Calculated properties

crystal	symmetry	expt.	functional	V/N [Å3/atom]
W5Mo4	I4/mmm, no. 139	-	EAM (force field)	15.8
Nb5VCr2	C2, no. 5	-	PET-OMat-S (machine-learned potential)	16.1
HfTi3Zr4O4	P3m1, no. 156	-	PBEsol	14.2
hexagonal antiperovskite NaBa3N	-	-	r2SCAN	43.5
ThZr2O6	C2/m, no. 12	-	SG4	14.5
La2Fe2CSi2	C2/m, no. 12	-	PBEsol	17.1
Sr2HfSe4	P21/m, no. 11	-	HSE06	31.0
BeO	P63/m	BeO (P63mc): volume = 6.90 Å³/atom (diffraction)	Tersoff (force field)	9.4
Pb4GeTe5	R-3m, no. 166	-	PET-OMAD-S (machine-learned potential)	31.8
Mo2Cr3Fe	R-3m	-	PET-OMat-S (machine-learned potential)	12.8
La3AuZn2	P4/mmm	-	PBEsol	25.3
Nb2Fe	I4/mcm, no. 140	-	MEAM (force field)	15.9